Task: estimate the GFN1-xTB (tight binding) result for C3Si5 (P3m1).
Answer: volume 13.6 A^3/atom

As measured, unstrained Ag (P63/mmc) has a volume of 17.81 Å³/atom (diffraction).
Q: What does r²SCAN give for hexagonal close-packed Ag ((0001) in-plane biaxial strain of +3%)?
A: The volume is 18.0 A^3/atom.

Task: estimate the GGA-PBE result for AlBAsSb (R3m).
Answer: volume 21.6 A^3/atom

As measured, Mo (Im-3m) has a volume of 15.58 Å³/atom (diffraction).
Task: estimate the rVV10 result for Mo (Im-3m).
Answer: volume 16.2 A^3/atom